First-principles data

Task: estimate the mBEEF result for BaRh$_3$B$_2$ (barium rhodium boride) (space group P6/mmm).
Answer: electronic density of states near the Fermi level (within about 0.2 eV) 0.284 states/eV per atom

Q: What does LDA give for ordered InP$_{0.8}$As$_{0.2}$ (space group I$\bar{4}$m2)?
A: The lowest zone-center optical phonon frequency (negative if imaginary) is 47.30 1/cm.

Q: What does r2SCAN+D3(BJ) give for TiSeHI (space group R3m)?
A: The electron band mass is 1.08 m₀.

Q: What does r2SCAN give for rock-salt SrO (space group Fm-3m) (+2.25% uniaxial strain along [001], other dimensions held)?
A: The mean nearest-neighbor separation is 2.585 Å, the shortest Sr–neighbor distance in the first coordination shell is 2.585 Å and the longest center-to-vertex distance in the Sr coordination polyhedron is 2.643 Å.

Task: estimate the HSE06+BSE result for Mg3ZnO4 (space group Imm2).
Answer: E$_b$ (lowest direct exciton) 0.581 eV and index of refraction n at a wavelength of 589 nm accounting for electron-hole attraction 1.817

Task: estimate the Stillinger-Weber (force field) result for Cd$_2$HgZnTe$_4$ (cadmium mercury zinc telluride) (space group Amm2).
Answer: atomic volume 32.4 A^3/atom

Task: estimate the MS0 result for RbGeO6I (space group P312).
Answer: ΔH$_f$ -1.25 eV atom⁻¹

Q: What does HSE06 give for Ga2Al2S2Te3Se (space group P1)?
A: The calculated energy band gap is 2.80 eV.

Task: estimate the r2SCAN result for CsRb$_2$KH$_4$ (cesium rubidium potassium hydride) (space group P4/mmm) (-4.5% biaxial strain in the (001) plane, other dimensions held).
Answer: lowest zone-center optical phonon frequency (negative if imaginary) 20.97 1/cm

Q: What does PBEsol give for Sb$_2$O$_5$ (antimonic oxide) (space group C2/c) (remark: doubtful: two programs disagree under PBEsol)?
A: The calculated energy band gap is 0.69 eV.
When Sb2O5 (phase not stated) is measured, the band gap is 3.0 eV (anodic passive film on the metal).

Q: What does PBEsol give for FeB-type titanium monosilicide (+0.5% biaxial strain in the (001) plane)?
A: The room-temperature resistivity is 20.1 μΩ·cm.
Experiment gives unstrained TiSi (orthorhombic, Pnma) a resistivity of 63 μΩ cm.

Q: What does LDA give for BN (boron nitride) (space group Fmm2) (+2% biaxial strain in the (010) plane)?
A: The calculated smallest direct gap is 4.250 eV.
When BN (hexagonal (h-BN), P63/mmc) is measured, the smallest direct gap is 6.4 eV (film, 300 K, photocurrent spectroscopy).

Q: What does HSE06 give for PbSnTe2 (space group R3m) (+2.4% uniaxial strain along [1-100]) (remark: without LO-TO splitting)?
A: The highest-frequency Γ mode without LO–TO splitting is 137 1/cm.
Experimentally, unstrained Pb0.5Sn0.5Te (alloy, cubic rocksalt, Fm-3m) has a highest zone-centre phonon of 29.04 cm⁻¹ (5 K, inelastic neutron scattering).

Task: estimate the SevenNet-l3i5 (machine-learned potential) result for Ti$_3$W$_2$Si$_2$C$_7$ (space group R3m).
Answer: atomic volume 12.3 A^3/atom

Task: estimate the r2SCAN+rVV10 result for intermetallic NiIn$_2$ (space group P4/mmm) (remark: doubtful: it includes the strain energy of another functional's geometry).
Answer: ΔH$_f$ -0.14 eV atom⁻¹

Task: estimate the r2SCAN result for RbSrBiBr$_6$ (rubidium strontium bismuth bromide) (space group P312) (remark: without LO-TO splitting).
Answer: highest-frequency Γ mode without LO–TO splitting 157 1/cm